Experimentally, unstrained KF (rocksalt, Fm-3m) has a band gap of 10.7 eV. With PBE0@PBE, we obtain for KF (space group Fm-3m, #225) (+3% biaxial strain in the (001) plane) a computed band gap of 8.87 eV. When CdAl2S4 (I-4) is measured, the band gap is 3.82 eV (single crystal, 295 K, transmittance and reflectance). Calculations on defect chalcopyrite CdAl2S4 (space group I-4, #82) with HSEsol yield a computed band gap of 3.99 eV. With DFT-PBEsol, we obtain for rock-salt TaC (space group Fm-3m) (at 5 GPa) a computed band gap of 0.00 eV. Measurements on unstrained SnS2 (P-3m1) find a band gap of 2.31 eV. With PBE+D3(BJ), we obtain for 2H-SnS2 (-0.75% uniaxial strain along [1-100]) a computed band gap of 1.18 eV. With DFT-r2SCAN, we obtain for Zr2TaNbN4 (space group P-6m2, #187) a computed band gap of 0.00 eV. When InN (P63mc) at ambient pressure is measured, the band gap is 0.68 eV (300 K, direct). With HSE06+D3(BJ), we obtain for InN (at 10 GPa) a computed band gap of 1.01 eV. Measurements on unstrained AlN (adamantine, P63mc) find a band gap of 6.2 eV (300 K). With DFT-HSE06, we obtain for AlN (+2% biaxial strain in the (0001) plane) a computed band gap of 5.05 eV. Experimentally, Ca2ZnN2 (crystalline Ca2ZnN2, I4/mmm) at ambient pressure has a band gap of 1.6 eV (powder). With DFT-r2SCAN, we obtain for Ca2ZnN2 (space group I4/mmm) (at 16 GPa) a computed band gap of 0.60 eV. With DFT-PBEsol, we obtain for SrGaSiH (space group P3m1) (+2% biaxial strain in the (0001) plane) a computed band gap of 0.17 eV. As measured, unstrained CaS (Fm-3m) has a band gap of 4.4 eV (indirect). With DFT-PBEsol, we obtain for NaCl-type CaS (+1.6% biaxial strain in the (001) plane) a computed band gap of 2.21 eV. With DFT (LDA), we obtain for L12 AgPd3 a computed band gap of 0.00 eV. Experiment gives unstrained NaBr (NaCl structure, Fm-3m) a band gap of 7.5 eV. With HSE06@PBE, we obtain for rock-salt NaBr (+1% biaxial strain in the (111) plane) a computed band gap of 5.22 eV. Measurements on ZnO (P63mc) find a band gap of 3.2 eV (300 K). With DFT-PBE, we obtain for ZnO a computed band gap of 0.79 eV. Calculations on SnSi3 (space group P3m1, #156) (-2% biaxial strain in the (0001) plane) with DFT-PBE yield a computed band gap of 0.00 eV. With r2SCAN0, we obtain for Y2InN3 (space group P-3m1, #164) a computed band gap of 3.36 eV. In experiments on SrCl2 (Fm-3m), the band gap is 7.5 eV (Cl K and L2). Calculations on SrCl2 (space group Pnnm, #58) with DFT-PBE yield a computed band gap of 5.27 eV. Calculations on MgCdS2 (space group P-4m2, #115) with DFT-PBEsol yield a computed band gap of 2.03 eV. Calculations on half-Heusler TiPdGe (at 10 GPa) with DFT (LDA) yield a computed band gap of 0.80 eV. In experiments on unstrained AlAs (F-43m), the band gap is 2.16 eV (298 K). Calculations on AlAs (+0.75% uniaxial strain along [111]) with DFT-HSE06 yield a computed band gap of 2.11 eV. Calculations on ScAlN2 (space group P4/nmm, #129) with TPSS yield a computed band gap of 0.27 eV. With DFT-r2SCAN, we obtain for InCu2Sn (space group P-6m2) (on the lattice of AgCu2Sn) a computed band gap of 0.00 eV. When Ga2O3 (α, corundum, R-3c) at ambient pressure is measured, the band gap is 5.1 eV. Calculations on alpha-Ga2O3 (space group R-3c) (at 12 GPa) with DFT-PBEsol yield a computed band gap of 3.19 eV. Calculations on B3N2As (space group I-4m2, #119) (-3% uniaxial strain along [100], other dimensions held) with DFT-HSE06 yield a computed band gap of 1.00 eV. With DFT-PBEsol, we obtain for LiTlO2 (space group I41/amd, #141) a computed band gap of 0.38 eV. With DFT-PBE, we obtain for NbRe2 (space group P-3m1, #164) a computed band gap of 0.00 eV. When unstrained PtS (P42/mmc) is measured, the optical gap is 0.8 eV (298 K). Calculations on PtS (space group P42/mmc, #131) (-1% biaxial strain in the (001) plane) with GFN1-xTB (tight binding) (remark: doubtful: it relaxed to a cell whose proportions differ from the given one's by over 8%) yield a computed band gap of 0.00 eV. Calculations on half-Heusler TiNiSn with GW (G₀W₀@PBE) yield a computed band gap of 0.70 eV. In the lab, RuAl (Pm-3m) shows a band gap of 0 eV (metallic, no gap). With revPBE, we obtain for B2 RuAl (space group Pm-3m, #221) a computed band gap of 0.00 eV. As measured, unstrained LiInO2 (tetragonal, I41/amd) has a band gap of 4.0 eV (powder, UV-vis diffuse reflectance). With HSE06@PBE, we obtain for LiInO2 (space group I41/amd, #141) (+1% biaxial strain in the (001) plane) a computed band gap of 3.34 eV. With optB88-vdW, we obtain for CaAl2Ge2 (space group P-3m1) a computed band gap of 0.00 eV. Calculations on GeSi3 (space group P-4m2, #115) with DFT-PBE yield a computed band gap of 0.39 eV. In the lab, LaAlO3 (perovskite, R-3c) at ambient pressure shows a band gap of 5.6 eV. Calculations on rhombohedral LaAlO3 (space group R-3c, #167) (at 8 GPa) with HSE06@PBE yield a computed band gap of 5.80 eV.